| Crystal | Space group | expt. | Functional | Calculated Eg [eV] |
|---|---|---|---|---|
| NaBiS₂ | R-3m | NaBiS2 (alloy, Fm-3m): band gap 1.4 eV (nanostructure, optical absorption) | DD-RSH-CAM with spin-orbit coupling | 1.7 |
| CuIn₂AsTe₂ | I-4m2 | - | HSE06+D3 | 0.8 |
| Sr₄Ca₃HgCo₄(PO₄)₈ | P1 | - | r²SCAN+U | 3.1 |
| hexagonal ZnS | - | band gap 3.91 eV (2H, 2 K, gap at Gamma) | G0W0 with spin-orbit coupling | 3.8 |
| Sc4Nb4(TeO4)(PO4)8(SO4)3 | P1 | - | an optimally tuned hybrid with spin-orbit coupling | 5.6 |
| SrAcRh | R-3m | - | rev-vdW-DF2 | 0.0 |
| Sc₃RhO₆ | R-3 | - | DD-r²SCANH with spin-orbit coupling | 4.4 |
| Cd₃GaSbTe₃ | R3m | - | G0W0 with spin-orbit coupling | 0.8 |